Within CAM-B3LYP, orthorhombic Na₂ZnSn₂S₆ (Fdd2, orthorhombic) (structure relaxed with r2SCAN+rVV10) is found to have a computed band gap of 5.52 eV. In the lab, Na2ZnSn2S6 (Fdd2) shows a band gap of 2.71 eV (orthorhombic).
Within r2SCAN0, half-Heusler ZrNiSn (F-43m) (on the r2SCAN structure) is found to have a computed band gap of 1.26 eV. Experiment gives ZrNiSn (F-43m) a band gap of 0.66 eV (half-Heusler, single crystal, ARPES).
Within G0W0@r2SCAN, orthorhombic La₂ZrS₅ (Pnma, orthorhombic) (r2SCAN-optimized structure) is found to have a computed band gap of 2.30 eV.
tolbachite (CuCl2) (C2/m) was studied in r2SCAN+rVV10, where its computed band gap equals 1.14 eV.
defect chalcopyrite CdIn2Te4 (I-4) was studied in PBE0, where its computed band gap equals 2.29 eV. When it is measured, the band gap is 1.2 eV (295 K, photocurrent spectroscopy).
Within B3LYP, cubic lithium zinc phosphide (F4̄3m, cubic) is found to have a computed band gap of 2.55 eV. In experiments on LiZnP (F-43m), the band gap is 2.04 eV (optical measurement at room temperature).
Within r2SCANh, orthorhombic BaFeF₄ (Cmc2₁, orthorhombic) is found to have a computed band gap of 3.09 eV.
Within r2SCAN+rVV10, Cr23C6 (Fm-3m) is found to have a computed band gap of 0.00 eV. In the lab, it shows a band gap of 0 eV (metallic, no gap).
Within HSE06, vacancy-ordered double perovskite cesium tellurium iodide is found to have a computed band gap of 2.08 eV. As measured, Cs2TeI6 (Fm-3m) has a band gap of 1.5 eV (indirect).
Within LC-ωPBE, Zn2P2S6 (C2/m) (on the r2SCAN+rVV10 structure) is found to have a computed band gap of 8.23 eV. When it is measured, the optical gap is 3.3 eV (taking the gap as direct, at room temperature, from a Tauc plot of absorption, on a single crystal).
rock-salt strontium sulfide (structure relaxed with r2SCAN+rVV10) was studied in G0W0@r2SCAN, where its computed band gap equals 4.46 eV. Measurements on it find a band gap of 4.1 eV.
cubic rubidium hexabromostannate (structure relaxed with r2SCAN+rVV10) was studied in LC-ωPBE, where its computed band gap equals 7.18 eV.
Within mBJ, hexagonal Nd₃Ga₃Ge₂O₁₀S₃ (P6̄2c, hexagonal) (r2SCAN-optimized structure) (remark: 4f levels left out) is found to have a computed band gap of 4.79 eV.
Within r2SCANh, tetragonal Cs₂PdSe₈ (I4₁/acd, tetragonal) is found to have a computed band gap of 2.07 eV.
Within an optimally tuned hybrid with spin-orbit coupling, monoclinic BiCdO₂Cl (P2₁/m, monoclinic) (structure relaxed with r2SCAN+rVV10) is found to have a computed band gap of 4.53 eV.
Within r2SCANh, orthorhombic Gd₄GaSbS₉ (Aea2, orthorhombic) is found to have a computed band gap of 3.14 eV. Measurements on Gd4GaSbS9 (Aea2) find a band gap of 2.41 eV (orthorhombic).
ilmenite-type cobalt titanate (lattice parameters and atomic positions from r2SCAN+U) was studied in G0W0@r2SCAN, where its computed band gap equals 2.48 eV. Experimentally, CoTiO3 (R-3) has a band gap of 2.25 eV.
Within B3LYP, chalcopyrite silver gallium telluride is found to have a computed band gap of 1.16 eV. When AgGaTe2 (I-42d) is measured, the band gap is 1.32 eV (chalcopyrite, 300 K).
wurtzite CdSe (P63mc) (on the r2SCAN+rVV10 structure) was studied in HSE06, where its computed band gap equals 1.56 eV. Experimentally, it has a band gap of 1.74 eV (α, 298 K).
Within r2SCANh, kesterite-type copper zinc germanium sulfide is found to have a computed band gap of 1.82 eV. When it is measured, the band gap is 2.25 eV (single crystal, spectroscopic ellipsometry at room temperature).
monoclinic AsSeI (P2₁/c, monoclinic) (structure relaxed with r2SCAN+rVV10) was studied in PBEsol with ACBN0's U's, where its computed band gap equals 1.35 eV.
Within LDA, monazite samarium phosphate (remark: 4f levels left out) is found to have a computed band gap of 5.89 eV.
tetragonal thallium monoselenide was studied in HSEsol, where its computed band gap equals 0.49 eV. In experiments on it, the band gap is 0.74 eV (298 K).
Within DD-RSH-CAM with spin-orbit coupling, CaTaO2N (Pmc21) (on the r2SCAN structure) is found to have a computed band gap of 3.08 eV. When CaTaO2N (orthorhombic perovskite, Pnma) is measured, the band gap is 2.4 eV (powder, diffuse reflectance).